ε-zirconium dihydride (space group I4/mmm) by PET-OMAD-S (machine-learned potential) → elastic stiffness coefficient c44 22.99 GPa, Poisson's ratio ν_H in the Hill approximation 0.416, polycrystalline longitudinal elastic wave velocity v_l 5.230 km s⁻¹, transverse acoustic velocity v_T in polycrystalline form 1.982 km s⁻¹, Debye temperature (elastic) 322.6 K
w-boron arsenide by PET-OMAD-S (machine-learned potential) → elastic stiffness coefficient c44 88.50 GPa, Poisson's ratio ν_H in the Hill approximation 0.200, hardness (Vickers, empirical estimate) 15.97 GPa, polycrystalline longitudinal elastic wave velocity v_l 7.354 km s⁻¹, transverse acoustic velocity v_T in polycrystalline form 4.504 km s⁻¹, Debye temperature (elastic) 619.4 K; vs measured: BAs (F-43m): Debye temperature 668 K (single crystal, calorimetric, low-temperature heat capacity); BAs (cubic, F-43m): Poisson's ratio 0.22; BAs (sphalerite, F-43m): microindentation hardness 19 GPa (approximate value)
LuHgSn (space group F-43m) by DFT (LDA) → elastic stiffness coefficient c44 1.93 GPa, Poisson's ratio ν_H in the Hill approximation 0.482, polycrystalline longitudinal elastic wave velocity v_l 2.601 km s⁻¹, transverse acoustic velocity v_T in polycrystalline form 0.485 km s⁻¹, Debye temperature (elastic) 56.41 K
Ir2RhPt (space group P4mm) by PET-MAD-S 1.6 (machine-learned potential) → elastic stiffness coefficient c44 158.1 GPa, Poisson's ratio ν_H in the Hill approximation 0.264, polycrystalline longitudinal elastic wave velocity v_l 4.791 km s⁻¹, transverse acoustic velocity v_T in polycrystalline form 2.714 km s⁻¹, Debye temperature (elastic) 369.4 K
ZrHfN2 (space group P-6m2) by MACE-MPA-0 (machine-learned potential) → elastic stiffness coefficient c44 126.8 GPa, Poisson's ratio ν_H in the Hill approximation 0.248, polycrystalline longitudinal elastic wave velocity v_l 6.589 km s⁻¹, transverse acoustic velocity v_T in polycrystalline form 3.812 km s⁻¹, Debye temperature (elastic) 550.9 K
trigonal HfSiC2 (space group P3m1) by PET-OMAD-S (machine-learned potential) → elastic stiffness coefficient c44 34.80 GPa, Poisson's ratio ν_H in the Hill approximation 0.354, polycrystalline longitudinal elastic wave velocity v_l 5.698 km s⁻¹, transverse acoustic velocity v_T in polycrystalline form 2.708 km s⁻¹, Debye temperature (elastic) 385.3 K
YPd2In (space group Fm-3m) by DFT (PBEsol) → elastic stiffness coefficient c44 44.19 GPa, Poisson's ratio ν_H in the Hill approximation 0.368, polycrystalline longitudinal elastic wave velocity v_l 4.228 km s⁻¹, transverse acoustic velocity v_T in polycrystalline form 1.932 km s⁻¹, Debye temperature (elastic) 244.1 K
rhombohedral HgZnSeTe (space group R3m) by PET-OMAD-S (machine-learned potential) → elastic stiffness coefficient c44 15.76 GPa, Poisson's ratio ν_H in the Hill approximation 0.348, polycrystalline longitudinal elastic wave velocity v_l 3.137 km s⁻¹, transverse acoustic velocity v_T in polycrystalline form 1.514 km s⁻¹, Debye temperature (elastic) 166.2 K
rhombohedral TlBiS2 (thallium bismuth sulfide) (space group R-3m), P = 6 GPa by PET-OMAD-S (machine-learned potential) → elastic stiffness coefficient c44 53.73 GPa, Poisson's ratio ν_H in the Hill approximation 0.334, polycrystalline longitudinal elastic wave velocity v_l 3.601 km s⁻¹, transverse acoustic velocity v_T in polycrystalline form 1.800 km s⁻¹, Debye temperature (elastic) 210.1 K
TaPt2Al (space group P4/mmm) by MACE-MPA-0 (machine-learned potential) → elastic stiffness coefficient c44 123.8 GPa, Poisson's ratio ν_H in the Hill approximation 0.338, polycrystalline longitudinal elastic wave velocity v_l 4.567 km s⁻¹, transverse acoustic velocity v_T in polycrystalline form 2.262 km s⁻¹, Debye temperature (elastic) 304.8 K
wurtzite aluminium phosphide by PET-OMAD-S (machine-learned potential) → elastic stiffness coefficient c44 33.35 GPa, highest Gamma-point phonon wavenumber of the calculated cell 431.9 1/cm, Poisson's ratio ν_H in the Hill approximation 0.290, polycrystalline longitudinal elastic wave velocity v_l 7.606 km s⁻¹, transverse acoustic velocity v_T in polycrystalline form 4.138 km s⁻¹, Debye temperature (elastic) 502.4 K; vs measured: AlP (F-43m): Debye temperature 687 K (300 K)
rutile GeO2 (space group P42/mnm) by PET-OMAD-S (machine-learned potential) → elastic stiffness coefficient c44 145.7 GPa, Poisson's ratio ν_H in the Hill approximation 0.263, polycrystalline longitudinal elastic wave velocity v_l 8.050 km s⁻¹, transverse acoustic velocity v_T in polycrystalline form 4.563 km s⁻¹, Debye temperature (elastic) 715.2 K; vs measured: C44 161.5 GPa (rutile structure, 298 K), Poisson's ratio 0.26 (tetragonal, isotropic average), longitudinal speed of sound 8.56 km/s (rutile, 293 K, Hill average of single-crystal elastic constants, ultrasonic pulse), transverse speed of sound 4.902 km/s (rutile, 293 K, Hill average of single-crystal elastic constants, ultrasonic pulse), Debye temperature 870 K (tetragonal)
delafossite copper gallium oxide (space group R-3m), P = 15 GPa by PET-OMAD-S (machine-learned potential) → elastic stiffness coefficient c44 12.09 GPa, Poisson's ratio ν_H in the Hill approximation 0.398
hexagonal Al2CuTi (space group P-6m2) by PET-MAD-S 1.6 (machine-learned potential) → elastic stiffness coefficient c44 82.74 GPa, Poisson's ratio ν_H in the Hill approximation 0.260, polycrystalline longitudinal elastic wave velocity v_l 6.154 km s⁻¹, transverse acoustic velocity v_T in polycrystalline form 3.507 km s⁻¹, Debye temperature (elastic) 473.6 K
delafossite copper(I) aluminate (space group R-3m) by PET-OMAD-S (machine-learned potential) → elastic stiffness coefficient c44 33.42 GPa, Poisson's ratio ν_H in the Hill approximation 0.313, polycrystalline longitudinal elastic wave velocity v_l 7.415 km s⁻¹, transverse acoustic velocity v_T in polycrystalline form 3.866 km s⁻¹, Debye temperature (elastic) 599.4 K
cubic FeNbAs (space group F-43m) by DFT (LDA) → elastic stiffness coefficient c44 101.9 GPa, Poisson's ratio ν_H in the Hill approximation 0.289, polycrystalline longitudinal elastic wave velocity v_l 6.523 km s⁻¹, transverse acoustic velocity v_T in polycrystalline form 3.551 km s⁻¹, Debye temperature (elastic) 482.8 K
tetragonal AlGa2P2As (space group I-4m2) by PET-OMat-S (machine-learned potential) → elastic stiffness coefficient c44 57.49 GPa, Poisson's ratio ν_H in the Hill approximation 0.243, hardness (Vickers, empirical estimate) 6.755 GPa, polycrystalline longitudinal elastic wave velocity v_l 5.847 km s⁻¹, transverse acoustic velocity v_T in polycrystalline form 3.407 km s⁻¹, Debye temperature (elastic) 402.9 K
trigonal TaHf2C2N (space group P-3m1) by PET-OMAD-S (machine-learned potential) → elastic stiffness coefficient c44 208.7 GPa, Poisson's ratio ν_H in the Hill approximation 0.232, polycrystalline longitudinal elastic wave velocity v_l 5.956 km s⁻¹, transverse acoustic velocity v_T in polycrystalline form 3.521 km s⁻¹, Debye temperature (elastic) 514.5 K
tetragonal ZnCdS2 (space group P-4m2) by PET-OMAD-S (machine-learned potential) → elastic stiffness coefficient c44 34.16 GPa, Poisson's ratio ν_H in the Hill approximation 0.338, polycrystalline longitudinal elastic wave velocity v_l 4.659 km s⁻¹, transverse acoustic velocity v_T in polycrystalline form 2.304 km s⁻¹, Debye temperature (elastic) 275.4 K
antifluorite sodium telluride, P = 2 GPa by DFT (PBEsol) → elastic stiffness coefficient c44 12.90 GPa, Poisson's ratio ν_H in the Hill approximation 0.317, polycrystalline longitudinal elastic wave velocity v_l 3.669 km s⁻¹, transverse acoustic velocity v_T in polycrystalline form 1.899 km s⁻¹, Debye temperature (elastic) 205.3 K
hexagonal MoB2 (molybdenum diboride) (space group P6/mmm), lattice fixed to that of VB2 by PET-MAD-S 1.6 (machine-learned potential) → elastic stiffness coefficient c44 259.3 GPa, Poisson's ratio ν_H in the Hill approximation 0.307, polycrystalline longitudinal elastic wave velocity v_l 9.284 km s⁻¹, transverse acoustic velocity v_T in polycrystalline form 4.901 km s⁻¹, Debye temperature (elastic) 825.4 K; vs measured: unstrained MoB2 (phase not stated): Debye temperature 534 K (calorimetric, low-temperature heat capacity)
hexagonal WSiC2 (space group P63mc) by PET-OMAD-S (machine-learned potential) → elastic stiffness coefficient c44 48.33 GPa, Poisson's ratio ν_H in the Hill approximation 0.346, polycrystalline longitudinal elastic wave velocity v_l 6.207 km s⁻¹, transverse acoustic velocity v_T in polycrystalline form 3.011 km s⁻¹, Debye temperature (elastic) 446.2 K
MgO (space group Fm-3m) by DFT (PBE) → elastic stiffness coefficient c44 141.4 GPa, Poisson's ratio ν_H in the Hill approximation 0.189, polycrystalline longitudinal elastic wave velocity v_l 9.400 km s⁻¹, transverse acoustic velocity v_T in polycrystalline form 5.824 km s⁻¹, Debye temperature (elastic) 899.0 K; vs measured: C44 148 GPa (single crystal, 293 K, ultrasonic), Poisson's ratio 0.182 (rock salt, 298 K, Hill average from single-crystal constants, ultrasonic pulse), longitudinal speed of sound 9.709 km/s (rock salt, 293 K, Hill average of single-crystal constants, resonance), transverse speed of sound 6.03 km/s, Debye temperature 950 K (cubic, single crystal)
trigonal Sn3Se2Te (space group P-3m1) by DFT (LDA) → elastic stiffness coefficient c44 53.38 GPa, Poisson's ratio ν_H in the Hill approximation 0.267, polycrystalline longitudinal elastic wave velocity v_l 3.874 km s⁻¹, transverse acoustic velocity v_T in polycrystalline form 2.185 km s⁻¹, Debye temperature (elastic) 241.1 K